Crystal & Symmetry & System & Method & Remark & Result & expt. \\
\hline
BFe6N2 & P-31m, no. 162 & under 15 GPa pressure & SOGGA & - & total magnetic moment per atom 0.87 μB/atom & - \\
MoNiV2 & P4/mmm, no. 123 & under 3 GPa pressure & v2-sregTM & - & N(E) within ~0.2 eV of E_F 1.260 states/eV per atom & - \\
Nb5Se4 & I4/m, no. 87 & -1.5% [100] uniaxial strain & GFN1-xTB (tight binding) & - & N(E) within ~0.2 eV of E_F 1.500 states/eV per atom & - \\
S2Se4TiW2 & P3m1, no. 156 & - & r2SCAN+rVV10 & - & N(E) within ~0.2 eV of E_F 0.277 states/eV per atom & - \\
CuPt2Zn & Pmmm, no. 47 & - & r²SCAN & - & B_0 201 GPa & - \\
Al3Fe5 & Cmmm, no. 65 & uniaxial [001] strain of +1.5%, laterally clamped & BEEF-vdW & doubtful & energy difference ΔE with respect to the unstrained lattice 2.781 meV/atom; uniaxial stress (tension positive) -0.068 GPa & - \\
Al2CoNi & P4/mmm, no. 123 & - & WC & - & N(E) within ~0.2 eV of E_F 0.659 states/eV per atom; average Fermi velocity 3.835 10⁵ m/s; spin polarisation near the Fermi level 0.02 %; max. atomic spin moment m_s 0.199 Bohr magnetons & - \\
AsFe & P6_3/mmc, no. 194 & - & rSCAN & not the ground state & N(E) within ~0.2 eV of E_F 0.918 states/eV per atom; average Fermi velocity 2.872 10⁵ m/s; spin polarisation near the Fermi level -42.43 %; max. atomic spin moment m_s 1.721 Bohr magnetons & AsFe (MnP type): ordered moment 0.5 μB (for Fe, helical magnetic structure) \\
Bi2O2S & Pnnm & +1.5% biaxial strain in the (100) plane, other dimensions held & GGA-PBEsol & - & CBM effective mass 0.18 m₀ & - \\
beta-MoSi2 & P6_222, no. 180 & (10-10) in-plane biaxial strain of +1.6% & HSE & - & average volume per atom 13.5 Å³ per atom & unstrained MoSi2 (I4/mmm): volume 13.42 Å³/atom (diffraction) \\
CGeSi3 & C2/m & - & MACE-MPA-0 (machine-learned potential) & - & formation enthalpy 0.29 eV/atom & - \\
Cr3C & Pnma & - & PET-OMat-S (machine-learned potential) & - & B_0 271 GPa & - \\